## FeSb in P63/mmc
PBE results
DOS within ~0.2 eV of EF: 0.965 states/eV per atom
⟨vF⟩: 2.945 10⁵ m/s
spin polarization near the Fermi level: -44.31 %
largest atomic spin magnetic moment: 1.376 μB

## Sn2Si2CGe3 in Pmm2
MS2 results
DOS within ~0.4 eV of EF: 0.094 states/eV per atom

## β-Si3N4, neutral native nitrogen interstitial (N_i), 28-atom cell
PBE+D3(BJ) results
total spin magnetic moment of the cell: 1 μB
largest atomic spin magnetic moment: 0.291 μB

## ordered WSe0.25S1.75, neutral sulfur vacancy (VS) (site 1 of 3) in a sheet, 36-atom cell, from the pure elements
PBEsol results
E_f: 3.05 eV

## Be3CuO4 in Amm2
r²SCAN results
DOS within ~0.4 eV of EF: 0.212 states/eV per atom
spin polarization near the Fermi level: -92.37 %
largest atomic spin magnetic moment: 0.612 μB

## TiS in P63/mmc, (10-10) surface, 11.3 Å film
PBEsol results
DOS within ~0.2 eV of EF: 0.871 states/eV per atom

## SrHfCu2Sb4 in P4mm, neutral interstitial oxygen atom (O_i), 32-atom cell, from the pure elements
MACE-MPA-0 (machine-learned potential) results
E_f: -2.36 eV

## W4S5Se3 in Cm
r2SCAN+D3(BJ) results
lattice parameter a: 25.96 Å
b lattice parameter: 3.217 Å
unit-cell edge length c: 5.566 Å

## AuGaPAs in R3m
r²SCAN results
remark: doubtful: it includes the strain energy of another functional's geometry
formation energy from the elements: -0.08 eV/atom

## SnGeSi in C2/m, (110) surface, 7.9 Å film, hydrogen-capped
PW91 results
remark: doubtful: it includes the strain energy of another functional's geometry
E_surf with the bulk solid and H2 molecules as reference states: 0.411 J m⁻²

## Ga3AsSb2 in I-4m2, (100) surface plane, 4.2 Å film
LDA results
ionization potential: 5.02 eV

## MnAu2Al in Fm-3m, (110) surface plane, 9.0 Å film
PBE results
total magnetic moment per atom: 1.04 μB per atom

## W3Mo2 in C2/m, (100) surface, 6.5 Å film
PBE results
electron work function: 4.37 eV

## Mg2Pt3O8 in R-3m, bismuth substitutional on magnesium (BiMg), 1 in 4
PBE results
remark: doubtful: it includes the strain energy of another functional's geometry
substitution energy: 4.20 eV

## KHgSb in P63/mmc, (11-20) surface, 7.2 Å film
revPBE+D3(BJ) results
ionization potential: 3.73 eV

## CdZnO2 in R3m, (11-20) surface, 10.1 Å film
PBEsol results
CBM depth below vacuum: 5.06 eV

## Bi2Sb2Se3Te3 in Cm, 2D sheet, 1 layer
PBE+D3(BJ) results
formation energy from the elements: -0.15 eV/atom

## ordered Ga0.5Al0.5As in P3m1, (11-20) surface plane, 6.0 Å film
PBE+D4 results
remark: doubtful: it includes the strain energy of another functional's geometry
γ_surf: 0.86 J m⁻²

## Si3GeP4Br4 in C2
rev-vdW-DF2 results
volume per atom: 27.4 Å³ per atom

## ordered Hf0.2Zr0.8 in P-6m2
r²SCAN results
DOS within ~0.4 eV of EF: 0.983 states/eV per atom

## CsMn2P2 in I4/mmm
PBEsol results
volume per atom: 20.4 Å³ per atom
expt.: volume = 23.87 Å³/atom (diffraction)

## Ge3N4, (0001) film, about 8 Å thick, with As for the outermost N
r²SCAN results
CBM depth below vacuum: 4.60 eV

## CuCrS2 in R3m, (11-20) surface plane, 5.3 Å film
LDA+U results
largest atomic spin magnetic moment: 3.371 μB

## AgInTe2 in R-3m, (11-20) surface plane, 4.2 Å film
PBEsol results
ionization potential: 5.37 eV